Calculated properties

[DFT (LDA)] β-gallium(II) sulfide (space group No. 194), freestanding sheet, 2-layer: ionization potential = 6.12 eV [experiment: GaS (P63/mmc): ionisation energy = 6.5 eV (ultraviolet photoemission in ultrahigh vacuum)]
[DFT-PBEsol] InAl2Sb3 (space group P3m1), (11-20) surface, 6.7 Å film: ionization potential = 4.84 eV
[HSE06@PBE] HfSn3S4Se4 (space group Pm), sheet, 1 layer (remark: doubtful): ionization potential = 6.48 eV
[vdW-DF2] chalcopyrite silver gallium selenide, (110) surface, 8.4 Å thick film: ionization potential = 5.90 eV
[HSE06@PBE] 2H-AuAlO₂, (101̄0) surface, 7.6 Å thick film: ionization potential = 5.31 eV
[HSEsol] ordered Mg₀.₅Zn₀.₅O (space group No. 12), (010) surface, 7.5 Å thick film: ionization potential = 5.64 eV
[RPBE] Sb4S3Te3, sheet (remark: doubtful): ionization potential = 5.66 eV
[HSE06@PBE] ordered Si₀.₅Sn₀.₅ (space group No. 187), (0001) surface, d_slab = 20.9 Å, hydrogen termination: ionization potential = 4.55 eV
[optB86b-vdW] Hf₂PS₂Cl (space group No. 6), freestanding sheet, 4-layer (remark: doubtful): ionization potential = 5.51 eV
[HSE06@PBE] Hf2ZrS2Se4 (space group Cm), sheet, 1 layer: ionization potential = 6.08 eV
[DFT-PBEsol] ordered Mo₀.₅W₀.₅Te₂, freestanding sheet: ionization potential = 4.84 eV
[DFT (LDA)] B8 magnesium telluride, (101̄0) surface, 14.5 Å thick film: ionization potential = 6.07 eV